First-principles data

| crystal | space group | system | functional | result | observed |
|---|---|---|---|---|---|
| tantalum arsenide | I41md, tetragonal | -0.5% biaxial strain in the (001) plane | DFT (PBEsol) | unit-cell parameter a 3.415 Å; length of lattice vector c 11.67 Å; density 12.49 g/cc; average nearest-neighbour interatomic distance 2.594 Å; shortest bond length from As to its first coordination sphere 2.594 Å; longest As–X distance (X = first-shell neighbor) 2.600 Å | unstrained TaAs (I41md): a = 3.431, c = 11.625 Å |
| α-cristobalite silica | - | +2% uniaxial strain along [110] | DFT (PBE) | unit-cell parameter a 5.122 Å; length of lattice vector c 7.087 Å; density 2.147 g/cc; average nearest-neighbour interatomic distance 1.635 Å; shortest bond length from Si to its first coordination sphere 1.635 Å; longest Si–X distance (X = first-shell neighbor) 1.636 Å | unstrained SiO2 (cristobalite, P41212): density 2.3 g/cm³ (listed as specific gravity); unstrained SiO2 (α-cristobalite, P41212): a = 4.97, c = 6.93 Å (298 K) |